First-principles data

crystal  space group  system  theory  computed energy gap [eV]  lab value
Ca6SnS8  Fm-3m  -  DD-RSH-CAM  2.98  -
La3TlIn  Imm2  -  rev-vdW-DF2  0.00  -
δ-Al3Ni2  P-3m1  ε_[11-20] = -2%, uniaxial  HISS  0.00  -
Sr2GaNbO6  I4/m  -  DD-RSH-CAM  6.14  band gap 3.8 eV (powder, diffuse reflectance)
Ta2VSi2C5  P3m1  -  PBEsol+DMFT  0.00  -
AcGaF6  R-3m  -  r2SCAN  7.17  -
AlBN2  R3m  -  HSE06  4.52  -
NaTaN2  I-42d  -  PBEsol  2.73  -
Na2ScGaS4  I-4  -  r2SCAN+D3(BJ)  3.08  -
Ti3Cu  Pm-3n  on the lattice of Ti3Pd  AM05  0.00  -
CoNiF2Br2  Pm  -  HSE06  3.41  -
KGa2F7  Cmmm  on the lattice of KSc2F7  PBEsol  2.94  -
PtAg3  Pm-3m  -  HSE06  0.00  -
InAl3As2P2  P3m1  -  r2SCAN  1.82  -
AlCu  P6/mmm  ε_[1-100] = -2.4%, uniaxial  HSE06  0.00  unstrained AlCu (body-centered orthorhombic): band gap 0 eV (metallic, no gap)
Ba2SrInC  P4/mmm  at the lattice parameters of Ba2SrInO  HSE06  0.00  -
ZnSnP2  P-4m2  -  DD-RSH-CAM  1.22  ZnSnP2 (I-42d): band gap 1.45 eV (298 K)
Rb2HgSe  Fm-3m  -  HSE06  2.66  -
ε-InSe  -  (0001)-plane biaxial strain: +1.2%  r2SCANh  1.04  unstrained InSe (P-6m2): band gap 1.31 eV (4 K, near-band-edge photoluminescence peak)
HfOsIrAl  F-43m  -  sX-LDA  0.28  -
Mg2Zn2S3Te  Amm2  at p = 4 GPa  LDA  0.90  -
Fe3PtCo2  Cmmm  -  PBEsol+DMFT  0.00  -
Pb3Hf2SnO9  P3m1  -  M08-HX  6.96  -
TeP2O6F2  P-3  -1% biaxial strain in the (0001) plane  r2SCAN+D3(BJ)  4.32  -
Al4P3Sb  Amm2  ε_[100] = +1%, uniaxial  B1WC  1.23  -
Nb4B2SnSe  P-6m2  -  PBEsol  0.00  -
IrCu3  P63/mmc  -  r2SCAN  0.00  -
C2NbMo3  P-3m1  -  HSE06  0.00  -
K2Cu2SeTe  P-6m2  -  HSEsol  0.78  -
YGa4AlN6  P3m1  -  WC  1.86  -
Ba2Ca2Au4As3P  Cm  at 1 GPa  GAM  0.00  -
MgCdO2  R3m  -  GW (G₀W₀@r2SCAN)  2.23  -